Calculated properties

We ran r²SCAN on Bi6WO12 (R-3) and found that its bulk elastic modulus is 67 GPa. As measured, BPO4 (I-4) has a bulk modulus of 56 GPa (powder, high-pressure X-ray diffraction). When quartz-type boron orthophosphate is calculated with r2SCAN+rVV10, the bulk elastic modulus is 101 GPa. When Ga2Si3Se2 (#164) is calculated with r2SCAN+rVV10, the bulk elastic modulus is 43 GPa. When Cu3Zn2Ga (#13) is calculated with r²SCAN, the bulk elastic modulus is 131 GPa. We ran GGA-PBEsol on ScBeB (#194) and found that its bulk elastic modulus is 138 GPa. We ran r2SCAN+rVV10 on Cs2SnBr2F2 (#62) and found that its bulk elastic modulus is 15 GPa. We ran r²SCAN on BaEuF4 (I41/amd) and found that its bulk elastic modulus is 68 GPa. We ran DFT-LDA on Ti2Nb2W2Zn (#107) and found that its bulk elastic modulus is 188 GPa. We ran r2SCAN+rVV10 on LiAlGe5 (#5) and found that its bulk elastic modulus is 62 GPa. When Ca2V5O14 (P1) is calculated with r2SCAN+U, the bulk elastic modulus is 59 GPa. In experiments on TiSnO3 (R-3), the bulk modulus is 23 GPa (synchrotron powder diffraction in a diamond anvil cell to 19 GPa). When TiSnO3 (#163) is calculated with r²SCAN, the bulk elastic modulus is 32 GPa. We ran r2SCAN+U on LiCo4GaO8 (F-43m) and found that its bulk elastic modulus is 205 GPa. We ran r²SCAN on TiWC2 (P63/mmc) and found that its bulk elastic modulus is 333 GPa. We ran r²SCAN on Co4NiBe3GeSi (#160) and found that its bulk elastic modulus is 210 GPa. We ran r2SCAN+U on CaGdTiMoO6 (#4) and found that its bulk elastic modulus is 152 GPa. We ran r²SCAN on Na2YS2 (#164) and found that its bulk elastic modulus is 26 GPa.